First-principles data

| Compound | Symmetry | Theory | Result | measured |
|---|---|---|---|---|
| WLi2O4 | R-3, no. 148 | PBE+D3 | lattice constant a 14.349 Å; lattice constant c 9.575 Å | a = 14.361, c = 9.602 Å (phenakite type, single crystal, X-ray diffraction) |
| BaV2O6·H2O | P212121, no. 19 | r2SCAN meta-GGA | lattice constant a 7.390 Å; lattice constant b 8.996 Å; lattice constant c 9.797 Å | - |
| KB6 | Pm-3m | HSE06+D3 | lattice constant a 4.173 Å | a = 4.232 Å (CaB6 type, 300 K, X-ray diffraction) |
| VDyO4 | I41/amd, no. 141 | r²SCAN+D4 | lattice constant a 7.102 Å; lattice constant c 6.260 Å | a = 7.09, c = 6.27 Å (ZrSiO4 type) |
| alpha-Sc | - | PBE+D3 | lattice constant a 3.269 Å; lattice constant c 5.071 Å | a = 3.309, c = 5.256 Å (hcp) |
| AlB2-type NbB2 | P6/mmm, no. 191 | rVV10 | lattice constant a 3.112 Å; lattice constant c 3.356 Å | a = 3.089, c = 3.303 Å (AlB2 type (C32), ideal composition, X-ray diffraction) |
| C15 Co2Nb | Fd-3m, no. 227 | rVV10 | lattice constant a 6.770 Å | a = 6.755 Å (MgCu2 type) |
| YLiF4 | I41/a, no. 88 | r²SCANh | lattice constant a 5.148 Å; lattice constant c 10.710 Å | a = 5.197, c = 10.735 Å |
| Ru2CeSi2 | I4/mmm, no. 139 | rev-vdW-DF2 | lattice constant a 4.187 Å; lattice constant c 9.647 Å | a = 4.185, c = 9.794 Å (diffraction) |
| InNaTe2 | I4/mcm, no. 140 | DFT-LDA | lattice constant a 8.108 Å; lattice constant c 7.034 Å | a = 8.33, c = 7.27 Å (diffraction) |
| rhodochrosite (MnCO3) | R-3c, no. 167 | DFT (PBE) | lattice constant a 4.811 Å; lattice constant c 15.856 Å | a = 4.75, c = 15.65 Å (G0_1 (calcite type)) |
| lakargiite (ZrCaO3) | - | r²SCANh | lattice constant a 5.759 Å; lattice constant b 7.999 Å; lattice constant c 5.571 Å | a = 4.02 Å (perovskite, on the paper's own axes) |